Simulation summary

Task: estimate the r2SCAN result for Ti13Sc10N27 (C2/m).
Answer: volume per atom 11 Å^3/atom

Q: What does r2SCAN give for Nb12CrO12 (Im-3m)?
A: The volume per atom is 12 Å^3/atom.

Task: estimate the r2SCAN result for Na3K2B3 (P-3m1).
Answer: ΔH_f 0.2 eV/atom

Task: estimate the r2SCAN result for Be2Zn2Se3S (C2).
Answer: ΔH_f -0.9 eV/atom

Task: estimate the r2SCAN+rVV10 result for PNO5 (P21/m).
Answer: magnetic moment 0.0 μB per atom

Q: What does r2SCAN+rVV10 give for ZnInTe (I4/mmm)?
A: The density ρ is 5.89 g/cm³, the energy relative to the most stable decomposition products is 260 meV/atom, the cohesive energy is 2.37 eV/atom and the electronic DOS g(E_F) is 0.38 per eV per atom.

Q: What does r2SCAN give for AlCo3Zn2S8 (P-43m)?
A: The ΔH_f is -0.8 eV/atom.

As measured, Y2O3 (Ia-3) has a band gap of 5.5 eV (bixbyite), a band gap of 5.6 eV (cubic) and a density of 5.01 g/cm³ (theoretical density).
Q: What does r2SCANh give for cubic Y2O3 (Ia-3)?
A: The theoretical E_g^dir is 5.51 eV, the theoretical band gap with SOC is 5.48 eV, the density ρ is 5.05 g/cm³ and the energy relative to the most stable decomposition products is -572 meV/atom.